First-principles data

We ran PET-OMat-S (machine-learned potential) on Hf2MnAu9 [P4/mmm] and found that its atomic volume is 18.3 Å^3/atom. Experiment gives SiO2 (P3221) a volume of 12.57 Å³/atom (diffraction). When tetragonal SiO2 [I41/amd] is calculated with LDA, the atomic volume is 8.4 Å^3/atom.